Crystal & Symmetry & Case & Theory & Remark & Bulk modulus [GPa] & observed \\
\hline
tetragonal Ba$_2$HfO$_4$ & I4/mmm & at 15 GPa & HSE06 & doubtful: two programs disagree under PBEsol & 191 & - \\
trigonal HgCd$_3$S$_3$Te & P3m1 & - & r2SCAN & - & 53 & - \\
rhombohedral TlInF$_6$ & R-3 & - & SevenNet-0 (machine-learned potential) & - & 19 & - \\
monoclinic Nb$_2$PtNi & P2$_1$/m & - & PET-OMat-S (machine-learned potential) & - & 196 & - \\
rhombohedral MgZn$_3$S$_2$Se$_2$ & R3m & - & PBEsol & - & 66 & - \\
cubic Y$_3$Cr$_5$O$_{12}$ & Ia-3d & - & SevenNet-0 (machine-learned potential) & - & 134 & - \\
α-oxygen (O) & - & started as C2/c & rVV10 & - & 5 & bulk modulus = 3.6 GPa (at 8 K, from the isothermal compressibility) \\
ZrRu8 & I4/mmm & - & PET-OMat-S (machine-learned potential) & - & 241 & - \\
Zr2FeSi3 & P63/mmc & - & MACE-MPA-0 (machine-learned potential) & - & 166 & - \\
Ta3Pd & Pm-3n & - & r2SCAN & - & 219 & - \\
hexagonal LaFe$_2$Ge & P6$_3$/mmc & - & PET-OMat-S (machine-learned potential) & - & 91 & - \\
rhombohedral Mg$_2$OsGa$_3$ & R-3m & - & PBEsol & - & 111 & - \\
tetragonal Sc$_5$In$_4$Ga & P4/mmm & - & PET-OMAD-S (machine-learned potential) & - & 71 & - \\
FeB2 & P6/mmm & - & PBEsol & - & 311 & - \\
tetragonal Nb$_3$Si$_2$ & P4/mbm & - & r2SCAN & - & 203 & - \\
BaMg4GeSi2 & P4/mmm & - & PBEsol & - & 54 & - \\
Ga2O3 & P63/mmc & - & MACE-MPA-0+D3(BJ) (machine-learned potential) & - & 191 & Ga2O3 (C2/m): bulk modulus = 182.6 GPa (single crystal, resonant ultrasound spectroscopy) \\
TiMoAl6 & C2/m & - & PET-OMat-S (machine-learned potential) & - & 121 & - \\
tetragonal Fe$_2$InS$_2$ & I4/mmm & - & PET-OMat-S (machine-learned potential) & - & 48 & - \\
tetragonal SrYF$_5$ & P4/mmm & - & SevenNet-0+D3(BJ) (machine-learned potential) & - & 90 & - \\
trigonal K$_2$NaTa$_3$O$_9$ & P-3m1 & - & MACE-MPA-0 (machine-learned potential) & - & 179 & - \\
monoclinic Mn$_2$Pd$_3$Ni & C2/m & - & MACE-MPA-0 (machine-learned potential) & - & 135 & - \\
orthorhombic CsCN (cesium cyanide) & Pmmn & - & vdW-DF3-opt1 & - & 15 & - \\
Zr4Pt4SiGe3 & Pm & - & PBEsol & - & 190 & - \\